Computed values

Task: estimate the GGA-PBE result for substitutional boron on the silicon site (site 1 of 8) in monoclinic Si₈C₇Ge in Pm (1 in every 16 substituted).
Answer: near-Fermi-level density of states (DOS, window half-width ≈ 0.4 eV) 0.015 states/eV per atom

Task: estimate the GGA-PBEsol result for tetragonal Co₂AlFe in P4/mmm.
Answer: near-Fermi-level density of states (DOS, window half-width ≈ 0.4 eV) 0.541 states/eV per atom, spin polarization near E_F -6.09 % and maximum local spin moment 2.712 μ_B
As measured, CoFe0.5Al0.5 (Pm-3m) has an ordered moment of 2.68 μB (film, 10 nm, for Fe, 300 K, XMCD sum rules).